Compound & Space group & Case & lab value & Theory & Remark & Result \\
\hline
SrHg₂As₂ & P-3m1 & - & - & PET-OMAD-S (machine-learned potential) & - & bulk modulus B_0 49 GPa \\
Mo2Ti2CN & Pm & - & - & MS2 & doubtful: it includes the strain energy of another functional's geometry & formation energy -0.7 eV per atom \\
21R-SiC & R3m & - & SiC (phase not stated): shear modulus = 174 GPa; SiC (α, P63mc): Young's modulus = 490 GPa (single crystal, whisker, tensile modulus along whisker axis) & SevenNet-l3i5 (machine-learned potential) & - & G_VRH 124.9 GPa; Hill-averaged Young's modulus 311.5 GPa; elastic constant C11 386.2 GPa; elastic constant C12 142.0 GPa; elastic constant C13 86.30 GPa; elastic constant C33 442.1 GPa \\
yellow-phase CsSnI3 & Pnma & - & volume = 43.59 Å³/atom (300 K, diffraction) & PET-OMat-S (machine-learned potential) & - & volume 47 A^3/atom \\
HfTa4C5 & R-3m & - & - & DFT (PBEsol) & - & lattice constant a 3.162 Å; unit-cell parameter c 38.69 Å; ρ 14.31 g/cm3; average nearest-neighbour interatomic distance 2.227 Å; minimum distance from C to its nearest neighbors 2.216 Å; distance from C to its farthest first-shell neighbor 2.277 Å \\
Cu₂InScO₄ & C2/m & lattice parameters set to Cu₂InAlO₄ values & - & DFT (PBE) & doubtful & hole conductivity effective mass (directional harmonic mean) 4.188 m_e \\
Ta₃SnS₆ & P6₃/mcm & - & - & DFT (PBEsol) & - & volume 21 A^3/atom \\
Ta₂TiVC₄ & C2/m & uniaxial [010] strain of -2% & - & DFT (PBEsol) & - & distance from V to its farthest first-shell neighbor 2.138 Å; mean ε_trans 0.483 % \\
CoZnO₂ & Cm & -2% equibiaxial strain in (001) & - & DFT (PBEsol) & - & spin polarisation of the electronic states near the Fermi level -88.26 %; largest on-site spin moment 2.495 Bohr magnetons; strain energy 3.379 meV atom⁻¹; ⟨σ_∥⟩ (tension positive) -2.479 GPa \\
alumotantite (AlTaO₄) & - & uniaxial [010] strain of +1% & - & DFT (PBE) & - & electron effective mass m* 0.88 m_e \\
ZnAl & R-3m & - & - & DFT (r2SCAN) & - & calculated band gap E_g 0.0 eV \\
omega-phase Nb & - & - & - & rev-vdW-DF2 & - & average Fermi velocity 4.511 10⁵ m/s \\